DFT results

Formula, Space group, System, lab value, Theory, Remark, Result
Ni₂AuAlSb₂, "R3m, rhombohedral", -1.2% biaxial strain in the (0001) plane, -, r2SCAN+rVV10, -, electronic density of states near the Fermi level (within about 0.2 eV) 0.368 states/eV per atom
LiGaGe, "P6₃mc, hexagonal", -1% biaxial strain in the (0001) plane, unstrained LiGaGe (P63mc): volume 17.07 Å³/atom (diffraction), CHGNet 0.3.0 (machine-learned potential), -, average volume per atom 18.2 A^3/atom
LiSbVO₄, "P4₃22, tetragonal", -, -, PBE+U, -, unit-cell edge length a 6.518 Å; c-axis lattice parameter 8.635 Å
Fe₂PtPd₂Ni₃, "Pmm2, orthorhombic", -, -, EAM (force field), -, average volume per atom 12.5 A^3/atom
ScInAl2N4, P2/m, -, -, PBEsol, -, Hill-averaged shear modulus G_H 146.6 GPa; VRH-averaged elastic modulus E 360.7 GPa; isotropic Poisson ratio (VRH) 0.231; longitudinal sound velocity v_l (polycrystalline) 8.682 km/s; polycrystalline shear wave velocity 5.137 km/s
As₂Sb₂SeSTe₄, "Imm2, orthorhombic", -, -, PBE, doubtful, electronic density of states near the Fermi level (within about 0.2 eV) 0.635 states/eV per atom
ordered In₀.₂₅Ga₀.₇₅N, "P3m1, trigonal", "+1% biaxial strain in the (0001) plane, other dimensions held", -, PBE, -, average distance from each atom to its closest neighbor 1.995 Å; shortest bond length from N to its first coordination sphere 1.954 Å; longest N bond length in the first coordination shell 2.209 Å
Li₃N (lithium nitride), "P6/mmm, hexagonal", -, band gap 2.2 eV (300 K), PBE0, -, calculated band gap 2.73 eV
TiMn₆Al₃As₃, "P6̄m2, hexagonal", -, -, PBEsol, -, E_f -0.31 eV atom⁻¹
PtNiSi2, Pmc21, -, -, WC, -, density of states at the Fermi energy 0.247 states/eV per atom
ScInAlN3, C2/m, -3.6% biaxial strain in the (100) plane, -, SevenNet-l3i5 (machine-learned potential), -, energy difference ΔE with respect to the unstrained lattice 30.01 meV/atom; average of the two in-plane principal stresses (tension taken as positive) -12.69 GPa
Cu₂Nb₃S₆Te, "Amm2, orthorhombic", -, -, PBEsol, -, crystal density 5.569 g/cc; average distance from each atom to its closest neighbor 2.366 Å; unit-cell edge length a 7.817 Å; b-axis lattice constant 9.812 Å; c-axis lattice parameter 5.643 Å; average distance from the Cu site to its 2 nearest neighbors 2.302 Å
HfSnS₄, "P3̄m1, trigonal", -, -, PBE+D3(BJ), -, Hill-averaged shear modulus G_H 25.13 GPa; VRH-averaged elastic modulus E 61.56 GPa; c11 135.9 GPa; c12 29.66 GPa; c13 10.00 GPa
double perovskite Cs₂AgInF₆, "Fm3̄m, cubic", -3% uniaxial strain along [001], -, r²SCAN, -, calculated minimum direct energy gap 2.470 eV
ScFeCl6, -, sheet, -, PBEsol, doubtful, electron band mass 3.16 m₀
Zr3Ge3N8, R-3m, -, -, r²SCAN, -, average volume per atom 11.9 A^3/atom